formula  symmetry  case  measured  functional  remark  result
SnB  R3m, #160  -  -  LDA  -  electronic density of states near the Fermi level (within about 0.2 eV) 0.257 states/eV per atom; mean carrier speed at the Fermi energy 10.71 10⁵ m/s
TaMo  Fd-3m, #227  -  -  r²SCAN-L  -  computed band gap Eg 0.00 eV
Ti5W  P-1  -  -  r2SCAN  -  lowest zone-center optical phonon frequency (negative if imaginary) 115.0 cm⁻¹
Sc2PS  C2/m  -  -  HSE06  -  V/N 18.1 Å^3/atom
Ca2OPo  P4/nmm, #129  -  -  r2SCAN  without LO-TO splitting  highest optical phonon frequency at Γ 411 cm⁻¹
Mg4Zn4Se3S5  P1  -  -  r2SCAN  -  E_form -1.26 eV per atom
K2AuCuTe2  P-6m2, #187  -  -  HSE06  -  computed minimum direct band gap 0.354 eV
AsAt3  R-3, #148  pressure: 3 GPa  -  LDA  without LO-TO splitting  highest optical phonon frequency at Γ 194 cm⁻¹
SrLiCu2  R-3m, #166  -  -  r2SCAN  -  bulk resistivity at room temperature 11.7 uOhm cm
Ba2AlTaO6  Fm-3m  -  -  WC  -  electron band mass 0.86 m0
InZnF3  Pm-3m, #221  -  -  vdW-DF-cx  -  electron band mass 0.46 m0
KRb3Cl4F4  Amm2, #38  -  -  r²SCAN+rVV10  -  computed band gap Eg 3.29 eV
zinc-blende GaN  F-43m, #216  (110) in-plane biaxial strain of -1.2%  unstrained GaN (P63mc): volume = 11.52 Å³/atom (diffraction)  PBEsol  -  V/N 11.2 Å^3/atom
SrPbCu2Sb2  P-3m1  -  -  HSE06  without LO-TO splitting  highest optical phonon frequency at Γ 176 cm⁻¹
Ca6PtAg  Amm2, #38  -  -  optPBE-vdW  -  V/N 32.2 Å^3/atom
Sc3CuGaAl2Ge2  Amm2  -  -  PET-OMat-S (machine-learned potential)  -  polycrystalline shear modulus in the Voigt-Reuss-Hill approximation 52.62 GPa; Hill Young's modulus EH 131.9 GPa; Poisson's ratio (Voigt–Reuss–Hill average) 0.253; aggregate compressional wave velocity VP 5.672 km/s; transverse wave speed cT in a polycrystalline solid 3.261 km/s; ΘD (elastic) 415.9 K
Mg2Au3Sb  P-3m1, #164  -  -  HSE06  -  E_form -0.35 eV per atom
Ga3AlN4  Amm2, #38  +3% strain applied along the [001] axis  Ga3AlN4 (alloy, P63mc): band gap = 3.95 eV (film, 106 nm, 300 K, spectroscopic ellipsometry)  DD-PBE0  -  computed minimum direct band gap 3.483 eV
Ba2ZnIn  P4/mmm, #123  -  -  mBEEF  -  E_form -0.33 eV per atom
Al3B2As5  Imm2, #44  -  -  HSEsol  -  computed band gap Eg 1.27 eV
GaInB3As5  Cm, #8  -  -  r2SCAN  -  computed band gap Eg 0.49 eV
Hf2TiS3Se2Te  Cm, #8  -  -  r²SCAN+D3(BJ)  -  E_form -1.50 eV per atom
Hf2SnSb3  P-4m2, #115  +2.25% biaxial (100) strain at constant perpendicular cell length  -  HSE06  without LO-TO splitting  highest optical phonon frequency at Γ 185 cm⁻¹
Al2TeSe4  I4/m, #87  pressure: 1.5 GPa  -  HSE06  -  computed minimum direct band gap 2.599 eV